In the lab, PtLi (P-6m2) shows a = 2.728, c = 4.226 Å (diffraction).
Q: What does DFT-PBEsol give for PtLi (P-6m2) (remark: doubtful)?
A: The unit-cell parameter c is 4.215 Å.

Task: estimate the DFT-PBEsol result for VW7N8 (P3m1) (+1.5% uniaxial strain along [0001], other dimensions held).
Answer: density of states within about 0.4 eV of the Fermi energy 0.439 states/eV per atom, total energy per atom referenced to zero strain 5.238 meV/atom and applied uniaxial stress (σ > 0 for tension) 11.43 GPa